GLLB-SC run on tetragonal PbTiO₃, pressurized to 20 GPa finished: calculated E_gap = 2.83 eV
HSE06@PBE run on HGaO₂ (space group Pnnm, no. 58), at the lattice parameters of HAlO₂ finished: calculated E_gap = 6.44 eV [measured: HGaO2 (α, Pnma): optical gap 5.27 eV (direct allowed transition, sol-gel dip-coated film on quartz, UV-VIS absorption)]
DFT (PBEsol) run on alpha-Sn, (001)-plane biaxial strain: -2% finished: calculated E_gap = 0.00 eV [measured: unstrained Sn (α (gray tin), Fd-3m): band gap 0.0 eV (zero-gap)]
WC run on Cs2TeI6 (space group Fm-3m), at 1.5 GPa finished: calculated E_gap = 1.02 eV [measured: Cs2TeI6 (Fm-3m) at ambient pressure: band gap 1.5 eV (powder, 300 K, UV-vis absorption)]
HSE06@PBE run on YAlN2 (space group P3m1) finished: calculated E_gap = 2.90 eV
HSE06@PBE run on fluorite-type SrCl₂ (space group Fm3̄m, no. 225), (001)-plane biaxial strain: +1% finished: calculated E_gap = 6.58 eV [measured: unstrained SrCl2 (Fm-3m): band gap 7.5 eV]
WC run on wurtzite InAs (space group P6₃mc, no. 186) finished: calculated E_gap = 0.00 eV [measured: InAs (wurtzite, P63mc): band gap 0.44 eV (nanostructure, 300 K, polarized photocurrent spectroscopy)]
HSE06@PBE run on rock salt BaSe finished: calculated E_gap = 2.71 eV [measured: band gap 3.7 eV]
GW (G₀W₀@PBEsol) run on Li2CN2 (space group I4/mmm), +2% uniaxial strain along [001], other dimensions held finished: calculated E_gap = 5.95 eV
DFT (PBEsol) run on NaLiSe (space group F4̄3m, no. 216) finished: calculated E_gap = 2.49 eV
GW (G₀W₀@PBEsol) run on PbF₂ (space group Fm3̄m, no. 225), pressurized to 20 GPa finished: calculated E_gap = 6.23 eV [measured: PbF2 (CaF2 type, Fm-3m) at ambient pressure: band gap 5.0 eV (approximate)]
GW (G₀W₀@PBE) run on CuAu-ordered GaAlN2 (space group P-4m2) finished: calculated E_gap = 4.31 eV
hybrid DFT (HSE06) run on wurtzite CdSe (space group P63mc) finished: calculated E_gap = 1.57 eV [measured: band gap 1.7 eV (bulk)]
DFT (PBE) run on LiF finished: calculated E_gap = 8.76 eV [measured: band gap 13.6 eV (NaCl structure)]
DFT (PBEsol) run on BeZnS₂ (space group P4̄m2, no. 115), -3.6% [001] uniaxial strain, lateral dimensions fixed finished: calculated E_gap = 2.91 eV
RPBE run on rock salt NbC (space group Fm3̄m, no. 225), pressurized to 1.5 GPa finished: calculated E_gap = 0.00 eV [measured: NbC (Fm-3m) at ambient pressure: band gap 0 eV (a metal, no gap)]
HSEsol run on In3GaN4 (space group P-4m2) finished: calculated E_gap = 0.86 eV
HSEsol run on CdHgSe₂ (space group P4̄m2, no. 115) finished: calculated E_gap = 0.55 eV
DFT (PBE) run on OsSi (space group P2₁3, no. 198), at the lattice parameters of CoSi finished: calculated E_gap = 0.29 eV [measured: unstrained OsSi (cubic, P213): band gap 0.34 eV]
DFT (PBE) run on WMoN₂ (space group Pmm2, no. 25) finished: calculated E_gap = 0.00 eV
DFT (PBEsol) run on PdAgSn₂ (space group P3̄m1, no. 164), at the lattice parameters of PdNiSn₂ finished: calculated E_gap = 0.00 eV
BLYP run on AlB2-type HfB₂ finished: calculated E_gap = 0.00 eV [measured: band gap 0 eV (a metal, no gap)]
WC run on MgZnSSe (space group P3m1, no. 156), -1.5% biaxial strain in (0001), no Poisson relaxation finished: calculated E_gap = 1.76 eV
DFT (PBEsol) run on GaBP₂ (space group P4̄m2, no. 115) finished: calculated E_gap = 0.23 eV